Formula  Space group  Method  Cell volume per atom [Å3/atom]  experimental value
tetragonal LaAu₃Al₄  No. 123  r2SCAN  20  -
hexagonal Ti₅Ga₃  No. 193  r2SCAN  16  volume 16.55 Å³/atom (diffraction)
HoCuAl  P-62m  r2SCAN  19  -
Sc2In  P63/mmc  r2SCAN  23  -
cubic PtSbTe  No. 198  r²SCAN+rVV10  24  -
tetragonal CoNiGa₂  No. 123  r2SCAN  12  -
monoclinic Li₃CaAg₂  No. 12  r2SCAN  20  -
TaWMo  Fmm2  r2SCAN  16  -
TlAuTe3  C2/c  r²SCAN+rVV10  32  -
orthorhombic Ru₅Pt  No. 65  r2SCAN  14  -
tetragonal ordered MgPd₅Sb₀.₈₇₅P₀.₁₂₅  No. 139  r2SCAN  17  -
tetragonal Sc₁₁Ni₄Cu₉  No. 123  r²SCAN+rVV10  16  -